{"compound": "MgCdHgMnO4", "space_group": "#8", "method": "PET-OMat-S (machine-learned potential)", "remark": "not the ground state", "average volume per atom [Å³ per atom]": 15.3}
{"compound": "Ti3ZnN", "space_group": "Pm-3m", "method": "PBEsol", "average volume per atom [Å³ per atom]": 13.4}
{"compound": "Ga2Te5", "space_group": "I4/m", "system": "+1.2% biaxial strain in the (001) plane", "method": "PET-MAD-S 1.6 (machine-learned potential)", "average volume per atom [Å³ per atom]": 33.1}
{"compound": "BaO3", "space_group": "Aea2", "system": "at 5 GPa", "method": "optB88-vdW", "average volume per atom [Å³ per atom]": 15.5}
{"compound": "α-AuO2F6", "system": "1 GPa", "method": "vdW-DF-C09", "average volume per atom [Å³ per atom]": 12.1, "measured": "AuO2F6 (P-1) at ambient pressure: volume 13.27 Å³/atom (diffraction)"}
{"compound": "Ti3Zn2Ge", "space_group": "#123", "method": "LAK", "remark": "doubtful", "average volume per atom [Å³ per atom]": 16.1}
{"compound": "LaAgZnAl2", "space_group": "#44", "method": "PET-MAD-S 1.6 (machine-learned potential)", "average volume per atom [Å³ per atom]": 20.4}
{"compound": "La4Sn3PbO4", "space_group": "#107", "method": "BEEF-vdW", "average volume per atom [Å³ per atom]": 24.3}
{"compound": "AgHg2InSe4", "space_group": "I-42m", "method": "SCAN+rVV10", "average volume per atom [Å³ per atom]": 28.2}
{"compound": "NbSi4C5", "space_group": "#82", "method": "PBEsol", "average volume per atom [Å³ per atom]": 11.1}
{"compound": "ZnAlAsSe", "space_group": "#160", "system": "under biaxial strain of -1% in the (0001) plane", "method": "r²SCAN", "average volume per atom [Å³ per atom]": 22.4}
{"compound": "MgHgSe2", "space_group": "#122", "method": "r2SCAN+rVV10", "average volume per atom [Å³ per atom]": 27.5}
{"compound": "WC-type OsB", "method": "PET-OMat-S (machine-learned potential)", "average volume per atom [Å³ per atom]": 10.5}
{"compound": "TiV5Sn2", "space_group": "P-4m2", "method": "PET-OMat-S (machine-learned potential)", "average volume per atom [Å³ per atom]": 15.7}
{"compound": "CoPt", "space_group": "Pmma", "method": "MACE-MPA-0 (machine-learned potential)", "average volume per atom [Å³ per atom]": 13.5, "measured": "CoPt (P4/mmm): volume 13.34 Å³/atom (diffraction)"}
{"compound": "Nb5MoSn2", "space_group": "#115", "method": "r2SCAN+SOC", "average volume per atom [Å³ per atom]": 18.2}
{"compound": "α-NaFeO2-type SrHfN2", "system": "under biaxial strain of +1% in the (0001) plane", "method": "r²SCAN", "average volume per atom [Å³ per atom]": 14.5}
{"compound": "PbZn3O4", "space_group": "#115", "method": "revTPSS", "average volume per atom [Å³ per atom]": 13.8}
{"compound": "ScPtAg2", "space_group": "#123", "system": "10 GPa", "method": "PBEsol", "average volume per atom [Å³ per atom]": 15.9}
{"compound": "La2Pd2GeAs", "space_group": "#187", "method": "r2SCAN+D3(BJ)-ATM+SOC", "average volume per atom [Å³ per atom]": 22.6}
{"compound": "Pb4Se2STe", "space_group": "Cm", "method": "optB88-vdW", "average volume per atom [Å³ per atom]": 31.6}
{"compound": "BaPb2", "space_group": "#62", "method": "r²SCAN", "average volume per atom [Å³ per atom]": 38.8}
{"compound": "Nb2PtPd3", "space_group": "#25", "method": "HSE12s", "average volume per atom [Å³ per atom]": 15.4}
{"compound": "Al5P3Se3", "space_group": "#25", "method": "LDA", "average volume per atom [Å³ per atom]": 21.7}
{"compound": "MgPd5", "space_group": "#65", "system": "under biaxial strain of +1.2% in the (001) plane", "method": "HSE06", "average volume per atom [Å³ per atom]": 15.2}
{"compound": "LiIO3", "space_group": "P63", "method": "SCAN+rVV10", "average volume per atom [Å³ per atom]": 12.7, "measured": "volume 13.44 Å³/atom (diffraction)"}
{"compound": "Mg2Cd2HgTe5", "space_group": "R3m", "method": "r2SCAN+rVV10+SOC", "average volume per atom [Å³ per atom]": 34.1}
{"compound": "Y2O2S", "space_group": "#15", "method": "SevenNet-l3i5 (machine-learned potential)", "average volume per atom [Å³ per atom]": 17.3}
{"compound": "RbNa2AuO2", "space_group": "#58", "method": "LDA+U", "average volume per atom [Å³ per atom]": 17.6, "measured": "volume 18.90 Å³/atom (diffraction)"}
{"compound": "MgSc2Ti", "space_group": "#123", "method": "LDA", "average volume per atom [Å³ per atom]": 20.4}
{"compound": "Hf3TiP4", "space_group": "#156", "system": "7.5 GPa", "method": "r2SCAN-L", "average volume per atom [Å³ per atom]": 16.6}
{"compound": "Zn3Cu", "space_group": "#139", "method": "PET-MAD-S 1.6 (machine-learned potential)", "average volume per atom [Å³ per atom]": 13.2}